ordered Cs₀.₅Na₀.₅MgSb₀.₂₅As₀.₇₅ [#107], -3.6% biaxial strain in the (001) plane by PET-OMAD-S (machine-learned potential) → volume per atom 29 Å^3/atom
AuCa₂ [#64], +0.5% uniaxial strain along [100] by r²SCAN → volume per atom 34 Å^3/atom
InSnZn₂ [#225] by LAK → volume per atom 23 Å^3/atom
Ag₄Ru [#166] by PBEsol → volume per atom 16 Å^3/atom
Li2PbGeS3Se [Cm], +1% biaxial strain in the (010) plane by PBEsol → volume per atom 21 Å^3/atom
Ga₂Mg₃Rh [#71] by PBEsol → volume per atom 18 Å^3/atom
Al₃CaIr₂ [#123] by PBEsol → volume per atom 16 Å^3/atom
ordered In₀.₅Al₁.₅BAs₃ [#156] by PBEsol → volume per atom 20 Å^3/atom
HfPd₆Zn [#123] by LDA → volume per atom 14 Å^3/atom
RuGa2 [Fddd], at 3 GPa by LDA → volume per atom 13 Å^3/atom
AsKO₅Zr [#15] by PBEsol → volume per atom 15 Å^3/atom
D019 Co₃W, -3% uniaxial strain along [0001] by PBEsol → volume per atom 11 Å^3/atom [experiment: unstrained Co3W (P63/mmc): volume = 11.69 Å³/atom (diffraction)]